First-principles data

Measurements on KF (phase not stated) find a thermal conductivity of 7.1 W/(m K) (polycrystal, 273 K, pressed at 8000 atm). With r2SCAN, we obtain for KF in P6$_3$/mmc (temperature: 300) a phonon thermal conductivity along the c axis at room temperature from r2SCAN Boltzmann transport calculations of 4.20 W/mK. Calculations on Ti$_3$InC$_2$ in P6$_3$/mmc (spin-orbit: if heavy) with r2SCAN yield an electrical resistivity due to phonon scattering at room temperature along the least resistive direction of 10.68 μΩ cm, a resistivity anisotropy ρ$_{max}$/ρ$_{min}$ of 3.92, a Ziman resistivity ρ$_e$-ph at T = 77 K (r²SCAN plus SOC correction, if any) of 1.28 μΩ cm, a phonon-limited TCR at room temperature (r2SCAN, including any SOC correction) of 0.441 % per K, a Drude momentum relaxation time of electrons at room temperature in r2SCAN, with any spin-orbit coupling correction included of 28.6 fs and a plasma frequency (r2SCAN, with any SOC correction) of 3.47 eV. Calculations on HfZr3O8 in I-42m with r2SCAN yield a magnetic moment of 0.00 μ_B/atom. In experiments on GeS (Pnma), the refractive index is 3.267 (at 589 nm). With an independent-particle absorption spectrum (r2SCAN+D4, shifted to HSE06's gap), we obtain for GeS in C2/m a theoretical blueshift of the optical absorption onset from the electronic band gap of 0.63 eV, a birefringence (λ = 589 nm) of 0.972 and a RI at 589 nm of 3.23. When SiO2 (rutile (stishovite), P42/mnm) is measured, the highest zone-centre phonon is 967 cm⁻¹ (Raman scattering). Calculations on SiO2 in C2/m with r2SCAN yield a maximum zone-center phonon frequency without the nonanalytic correction of 1260 cm^-1, a fraction of the full-spectrum IR intensity in the strongest line between 770 and 1250 cm⁻¹ of 25 %, an integrated intensity of the strongest infrared band in the 770–1250 cm⁻¹ region of 593 km/mol per formula unit, a summed intensity of all IR-active modes within 770–1250 cm⁻¹ per unit volume of 32.46 km/mol per Å³ and a frequency of the strongest IR mode between 770 and 1250 cm⁻¹ of 1101 cm^-1. With r2SCAN, we obtain for Ir$_2$Pt$_3$P$_{10}$ (10$\bar{1}$) in P2$_1$/c a surface energy γ of 1.87 J/m^2. With r2SCAN, we obtain for LiTi$_6$N$_7$ (12$\bar{3}$2) in R$\bar{3}$ a surface energy γ of 1.44 J/m^2. With r2SCAN, we obtain for ZnCo<sub>7</sub>B<sub>4</sub>(120) in Amm2, orthorhombic a work function Φ of 4.67 eV. With r2SCAN, we obtain for CuAsS$_2$ in Pnma a bulk modulus of 36 GPa. Calculations on TmTh2Pt2AgSn3 in P3m1 (carriers: holes) with PBEsol, with HSE06's band energies yield a μ$_h$ (best axis, full matrix elements) of 470 cm2/V·s, a μ$_h$ ⊥ c (tetragonal, trigonal or hexagonal) of 470 cm2/V·s, a hole weighted mobility μ$_w$ (mobility × DOS mass^(3/2)) of 270 cm2/V·s, a momentum scattering time of holes of 96 fs, a magnitude of the thermoelectric power α for hole doping of 10¹⁸ cm⁻³ within that model of 430 uV/K and a valence-band DOS mass m*$_{DOS}$ based on HSE06 band energies of 0.78 m_e. Calculations on BiSbS$_3$ in C2/m with r2SCAN+D4 yield a magnetic moment of 0.00 μ_B/atom. Calculations on AgCu$_2$Sc$_3$TeSe$_5$ (11$\bar{2}$1) in P31m with r2SCAN yield a surface energy γ of 0.37 J/m^2.